mTASK predicts that In_Al (next to 3 P and 1 Si) in AlSiP (space group P3m1) (1 in 18) has a computed maximum bandgap in the neighbourhood of the Fermi energy of 2.045 eV and a computed highest occupied to lowest unoccupied eigenvalue gap of 2.045 eV.

hybrid DFT (HSE06) predicts that chalcopyrite copper indium ditelluride has a computed maximum bandgap in the neighbourhood of the Fermi energy of 1.030 eV and a computed highest occupied to lowest unoccupied eigenvalue gap of 1.030 eV. In experiments on it, the band gap is 0.95 eV.

DFT (PBEsol) predicts that Fe_Mg in trimagnesium dinitride (Mg3N2) (space group Ia-3) (1 in 24) (remark: doubtful) has a computed maximum bandgap in the neighbourhood of the Fermi energy of 0.600 eV. In experiments on undoped Mg3N2 (Ia-3), the band gap is 2.8 eV.

DSH predicts that a neutral C vacancy (3-fold site) in CaC4O4 (space group I41/amd) (36-atom cell) has a computed maximum bandgap in the neighbourhood of the Fermi energy of 5.929 eV, a computed highest occupied to lowest unoccupied eigenvalue gap of 5.929 eV, a total magnetic moment per cell of 2 Bohr magnetons and a maximum local spin moment of 0.890 Bohr magnetons.

vdW-DF-cx predicts that InSiTe3 (space group P-31m) has a computed maximum bandgap in the neighbourhood of the Fermi energy of 0.400 eV and a computed highest occupied to lowest unoccupied eigenvalue gap of 0.400 eV.

DFT (r2SCAN) predicts that zinc-blende magnesium selenide (space group F-43m) has a computed maximum bandgap in the neighbourhood of the Fermi energy of 3.333 eV and a computed highest occupied to lowest unoccupied eigenvalue gap of 3.333 eV. Experimentally, it has a band gap of 4.05 eV (zinc blende, 300 K).

hybrid DFT (HSE06) predicts that LaY3Sc4O12 (space group Pm) has a computed maximum bandgap in the neighbourhood of the Fermi energy of 6.141 eV and a computed highest occupied to lowest unoccupied eigenvalue gap of 6.141 eV.

hybrid DFT (HSE06) predicts that Sc substituting for Ba in Ba2LaRuO6 (space group P-1) (1 in 6) (remark: not the ground state; doubtful) has a computed maximum bandgap in the neighbourhood of the Fermi energy of 0.795 eV.

DFT (LDA) gives P_N (site 3 of 5) in Y2Sc3In3N8 (space group C2/m) (1 in 16) a computed maximum bandgap in the neighbourhood of the Fermi energy of 0.720 eV and a computed highest occupied to lowest unoccupied eigenvalue gap of 0.720 eV.

DFT (r2SCAN) predicts that Se substituting for Br in RbZn2BO3Br2 (space group R32) (1 in 8) (remark: doubtful: the run may have ended in a false, metastable or unconverged electronic or spin state) has a computed maximum bandgap in the neighbourhood of the Fermi energy of 3.263 eV and a computed highest occupied to lowest unoccupied eigenvalue gap of 0.000 eV. In experiments on undoped RbZn2BO3Br2 (R32), the optical gap is 5.79 eV (UV absorption edge).

DD-RSH-CAM gives K2LiAlH6 (space group Fm-3m) a computed maximum bandgap in the neighbourhood of the Fermi energy of 4.551 eV and a computed highest occupied to lowest unoccupied eigenvalue gap of 4.551 eV.

DFT (PBEsol) predicts that a vanadium-on-W substitution in barium zinc tungstate (Ba2ZnWO6) (space group Fm-3m) (1 in 4) has a computed maximum bandgap in the neighbourhood of the Fermi energy of 2.085 eV and a computed highest occupied to lowest unoccupied eigenvalue gap of 0.000 eV.